formula; space group; case; experiment; theory; remark; result
potassium lead chloride; P21/c; -; -; MS2; it relaxed far from the starting structure; formation energy -1.44 eV per atom
hexagonal WC; P-6m2; -; formation enthalpy -40.1 kJ/mol (at 298 K, by combustion calorimetry); vdW-DF-cx; -; formation energy -0.26 eV per atom
BaCoF4; Cmc21; -; ordered moment 3.4 μB (for Co, 4.7 K); r2SCAN+rVV10; -; spin contribution to the Co magnetic moment 2.56 Bohr magnetons
tetragonal CsAuI3 perovskite; I4/mmm; on the r2SCAN+rVV10 structure; band gap 1.06 eV (powder, optical absorption edge); CAM-B3LYP; -; calculated direct band gap 2.73 eV
lutetium monosilicide; Cmcm; -; -; RPBE; -; formation energy -0.75 eV per atom
jadarite NaLiHSiB3O8; -; -; -; rev-vdW-DF2; -; "elastic constant C33 128 GPa; elastic constant C44 34.1 GPa; elastic constant C66 29.9 GPa"
Cr3Ir; Pm-3n; -; -; AM05; -; spin contribution to the Cr magnetic moment 0.00 Bohr magnetons
CsInCl3; I4/m; -; -; r2SCAN+D4; -; cell volume per atom 31.9 Å3/atom
CeB6; Pm-3m; -; a = 4.142 Å (polycrystal); optB88-vdW; -; lattice parameter a 4.123 angstrom
uranium trialuminide; Pm-3m; -; volume 19.23 Å³/atom (diffraction); hybrid DFT (HSE06); -; cell volume per atom 19.7 Å3/atom
Re4Si7; Cm; -; -; HSEsol; -; cell volume per atom 13.4 Å3/atom
Pt; Fm-3m; -; volume 15.09 Å³/atom (diffraction); r2SCANh; -; cell volume per atom 15.2 Å3/atom
Cu3CdTi4O12; Im-3; on the r2SCAN+D3 structure; -; hybrid DFT (HSE06); on the structure from r²SCAN+D3, of the electrons alone, at long wavelengths; "refr. index 2.45; optical birefringence 0.000"
forsterite (magnesium orthosilicate); Pnma; -; formation enthalpy -2175.7 kJ/mol (forsterite, 298 K); DFT (r2SCAN); -; formation energy -3.09 eV per atom
monoclinic lithium carbonate; -; -; volume 9.88 Å³/atom (diffraction); DFT (PBEsol); -; cell volume per atom 9.7 Å3/atom
C15 HfCo2; -; -; a = 6.896 Å (C15, 298 K); revTPSS; -; lattice parameter a 6.792 angstrom